{"formula": "BaSr2FeO5(010) surface", "sg": "Immm", "case": "5.8 Å thick film", "xc": "HSE06", "computed electronic band gap [eV]": 1.20}
{"formula": "AgZn2GaS4", "sg": "I-42m", "case": "(100) surface, 13.7 Å film", "xc": "r2SCAN", "computed electronic band gap [eV]": 1.72}
{"formula": "PdCrO4(100) surface", "sg": "Cmmm", "case": "9.4 Å thick film", "xc": "r²SCAN+rVV10", "computed electronic band gap [eV]": 0.00}
{"formula": "Ti2Pd2InBi", "sg": "I-42d", "xc": "HSE06", "computed electronic band gap [eV]": 0.66}
{"formula": "GaAl3AsPSb2", "sg": "Cm", "xc": "DD-PBE0", "computed electronic band gap [eV]": 0.94}
{"formula": "Zn2InSb2(10-11) surface", "sg": "P-3m1", "case": "13.4 Å thick film", "xc": "TASK", "computed electronic band gap [eV]": 0.00}
{"formula": "CsRbNiCl5", "sg": "Imm2", "xc": "HSE06", "computed electronic band gap [eV]": 1.78}
{"formula": "KHBr2", "sg": "P63/mmc", "xc": "PBEsol", "computed electronic band gap [eV]": 4.59}
{"formula": "Y4Ru3Ni(100) surface", "sg": "I4/mmm", "case": "9.5 Å thick film", "xc": "HISS", "computed electronic band gap [eV]": 0.00}
{"formula": "SrRuGa", "sg": "P4/nmm", "case": "(101) surface, 15.1 Å film", "xc": "HSE06", "computed electronic band gap [eV]": 0.00}
{"formula": "Nb4Sn3", "sg": "I4/mmm", "case": "(101) surface, 10.6 Å film", "xc": "r2SCAN", "computed electronic band gap [eV]": 0.00}
{"formula": "NbS2", "sg": "Cm", "xc": "rVV10", "computed electronic band gap [eV]": 0.00, "experimental value": "NbS2 (P63/mmc): band gap = 0 eV (a metal, no gap)"}
{"formula": "PtPd6Au2", "sg": "C2/m", "xc": "HSE06", "computed electronic band gap [eV]": 0.00}
{"formula": "Hf5Te4(101) surface", "sg": "I4/m", "case": "10.5 Å thick film", "xc": "HSEsol", "computed electronic band gap [eV]": 0.00}
{"formula": "Rb2NaMnF6(100) surface", "sg": "I4/mmm", "case": "5.9 Å thick film", "xc": "HSE06", "computed electronic band gap [eV]": 4.19}
{"formula": "K2TlFeO4", "sg": "I-4", "xc": "GW (G0W0@r²SCAN)", "remark": "not the ground state", "computed electronic band gap [eV]": 1.54}
{"formula": "La2ScAg", "sg": "P4mm", "xc": "HSE06", "computed electronic band gap [eV]": 0.00}
{"formula": "Zr3Ti3Ge2Si(10-10) surface", "sg": "P-62m", "case": "18.2 Å thick film", "xc": "optPBE-vdW", "computed electronic band gap [eV]": 0.00}
{"formula": "SnZnO2", "sg": "P-1", "xc": "HSE06", "computed electronic band gap [eV]": 2.25}
{"formula": "Y2HfP3", "sg": "I4/mmm", "xc": "HSE03", "computed electronic band gap [eV]": 0.00}
{"formula": "LaY2RhPd2Sn3", "sg": "Amm2", "xc": "HSE03", "computed electronic band gap [eV]": 0.00}
{"formula": "BaAu2GaAl", "sg": "P4/nmm", "case": "(100) surface, 9.2 Å film", "xc": "r²SCAN+SOC", "computed electronic band gap [eV]": 0.00}
{"formula": "PdAuSb2", "sg": "P-3m1", "case": "(10-10) surface, 7.4 Å film", "xc": "MS-B86bl", "computed electronic band gap [eV]": 0.00}
{"formula": "MgTl2Cl4", "sg": "C2/m", "case": "(110) surface, 10.8 Å film", "xc": "SCAN", "computed electronic band gap [eV]": 3.97}
{"formula": "CaCu2Al2(100) surface", "sg": "P4/nmm", "case": "8.3 Å thick film", "xc": "HSE06", "computed electronic band gap [eV]": 0.00}
{"formula": "KTlAu2Te2(11-20) surface", "sg": "P-3m1", "case": "4.7 Å thick film", "xc": "HSE06", "computed electronic band gap [eV]": 1.01}
{"formula": "Mg2Cd2Zn2Se5S", "sg": "C2", "xc": "r2SCAN", "computed electronic band gap [eV]": 1.94}
{"formula": "CdHg2S3(100) surface", "sg": "Imm2", "case": "8.3 Å thick film", "xc": "PBEsol", "computed electronic band gap [eV]": 0.98}
{"formula": "VRuTe3", "sg": "R-3", "xc": "HSE06", "computed electronic band gap [eV]": 0.00}
{"formula": "NaLiNb2Se4", "sg": "P-3m1", "xc": "HSE06", "computed electronic band gap [eV]": 0.99}
{"formula": "LaTaSi3(11-20) surface", "sg": "P63/mmc", "case": "9.3 Å thick film", "xc": "r²SCAN+SOC", "computed electronic band gap [eV]": 0.00}
{"formula": "ordered Ba0.5Sr0.5Cl2(11-20) surface", "sg": "R-3m", "case": "5.0 Å thick film", "xc": "r2SCAN", "computed electronic band gap [eV]": 5.66}